Simulation summary

A15 OsMo3 in Pm-3n, no. 223, neutral O_i, 32-site supercell, μ_Os at the Os-rich limit by GGA-PBEsol -> formation energy E_f -0.27 eV
Sn3PtTe8 (tin platinum telluride) in P-3m1, no. 164, (10-10) facet, 3.7 Å thin film by GGA-PBE -> E_surf 0.20 J/m2
InGaAlN3 in P21, (100) surface, 9.8 Å film by r²SCAN+D4 -> CBM depth below vacuum 3.83 eV
SrAl2Si2 in P-3m1, neutral Si-on-Al antisite, 30-atom cell by r2SCAN meta-GGA -> density of states N(E) averaged over approximately EF ± 0.4 eV 0.133 states/eV per atom
ordered Hf0.2Zr0.8N in C2/m, no. 12, O_N (site 2 of 3), 1 of 15 replaced by GGA-PBEsol -> substitution energy E_sub -1.35 eV
Sb2SeTe2 in R3m, Ti substituting for Sb (next to 3 Se and 3 Te), 1 in 14 by PBE0 (remark: doubtful: the k-points may have missed a band edge, or a crossing of bands) -> calculated width of the largest electronic gap close to EF 1.402 eV, calculated E_LUMO − E_HOMO 1.402 eV [experiment: undoped Sb2SeTe2 (R-3m): band gap 0.34 eV (296 K, optical transmission)]
hafnium oxide, film, in (100) orientation,, thickness ≈ 9 Å, Zr substituted for the outermost Hf by DFT-LDA -> calculated energy band gap 2.87 eV
TaHfSe3Te in Pm, no. 6 by r²SCAN+D3(BJ) -> density of states N(E) averaged over approximately EF ± 0.4 eV 0.399 states/eV per atom
(11-20)-oriented ordered HgS0.5Se0.5 surface in P3m1, no. 156, 4.2 Å thin film by GGA-PBEsol -> E_surf 0.15 J/m2
(110)-oriented zircon-type calcium chromate surface, 5.2 Å thin film by GGA-PBE (remark: doubtful) -> calculated direct gap Eg,dir 2.609 eV
niobium carbide in P63/mmc, no. 194 by GGA-PBEsol -> formation energy from the elements -0.56 eV per atom [experiment: NbC (cubic, Fm-3m): formation enthalpy -138.1 kJ/mol (298 K)]
graphite (C) in P63/mmc by rVV10 -> average volume per atom 8.9 Å³ per atom [experiment: volume 8.82 Å³/atom (diffraction)]
W in Im-3m, (111) surface, 4.6 Å film by SevenNet-l3i5 (machine-learned potential) -> E_surf 6.07 J/m2 [experiment: W (Im-3m): mean surface energy 2.8 J/m² (solid-vapor surface)]
Co3Tc in Pm-3m by GGA-PBE -> Debye characteristic temperature from elastic data 540.9 K
Ga2AlP3 (gallium aluminum phosphide) in P3m1, no. 156, (11-20) facet, 5.7 Å thin film by GGA-PBE -> E_vac − E_VBM 5.49 eV
(010)-oriented ordered Ta0.5Nb0.5Al3 surface in C2/m, no. 12, 5.7 Å thin film by r2SCAN meta-GGA -> density of states N(E) averaged over approximately EF ± 0.2 eV 0.557 states/eV per atom
(100)-oriented Si3CGe2 surface in I-4m2, no. 119, 5.4 Å thin film by GGA-PBEsol -> density of states N(E) averaged over approximately EF ± 0.2 eV 0.426 states/eV per atom
Sr2In2GaPb in P3m1, neutral In vacancy (next to 3 Pb), 24-atom cell by GGA-PBE -> density of states N(E) averaged over approximately EF ± 0.4 eV 0.502 states/eV per atom
Fe3Pd intermetallic in Cmmm, no. 65 by GGA-PBE -> density of states N(E) averaged over approximately EF ± 0.2 eV 0.824 states/eV per atom, mean Fermi speed 3.428 10⁵ m/s, spin polarization near the Fermi level -52.84 %, highest spin magnetic moment among all atomic sites 2.759 Bohr magnetons
CaCdZn2Br8 (calcium cadmium zinc bromide) in P-1, no. 2 by PET-OMAD-S+D3(BJ) (machine-learned potential) -> formation energy from the elements -1.35 eV per atom
Y2AlSi2 (yttrium aluminum silicide) in Immm, no. 71 by GGA-PBEsol -> density of states N(E) averaged over approximately EF ± 0.2 eV 0.472 states/eV per atom
lithium indium telluride in P3m1, no. 156, neutral In_Li, 36-atom supercell by GGA-PBEsol -> calculated E_LUMO − E_HOMO 0.000 eV
Ag2ZnO4 (silver zinc oxide) in I41/amd, no. 141, neutral Cu_i, 28-atom supercell by r²SCAN+rVV10 -> total magnetic moment per cell 0.999 Bohr magnetons, highest spin magnetic moment among all atomic sites 0.418 Bohr magnetons
Ga2PAs in C2 by GGA-PBE -> a-axis length 5.623 Å, b-axis length 16.87 Å, unit-cell edge length c 5.623 Å
InGaSeS, sheet by GGA-PBEsol -> mixing enthalpy ΔH_mix with respect to InGaS2 and InGaSe2 in the same 2D structure 2.449 meV atom⁻¹
NiZnInBi in P3m1, (11-20) surface, 8.6 Å film by GGA-PBEsol -> density of states N(E) averaged over approximately EF ± 0.2 eV 0.603 states/eV per atom
ordered Na0.5Li0.5TaO3 in R3, no. 146 by GGA-PBEsol -> formation energy from the elements -2.71 eV per atom
Ba3SrBiSb (barium strontium bismuth antimonide) in Imm2, no. 44 by SevenNet-0 (machine-learned potential) -> compression modulus 22 GPa
(11-20)-oriented MgBC surface in P-6m2, no. 187, 8.5 Å thin film by GGA-PBEsol -> E_surf 1.76 J/m2
(100)-oriented ε-SnCu3 surface in Pmmn, no. 59, 6.3 Å thin film by PBE+D3 -> workfunction 4.60 eV
Cd2HgF6 in Immm, (100) surface, 3.8 Å film by PET-MAD-S 1.6 (machine-learned potential) -> E_surf 0.55 J/m2
MgHgZnTe3 in P3m1, (11-20) surface, 11.2 Å film by r2SCAN meta-GGA -> E_surf 0.25 J/m2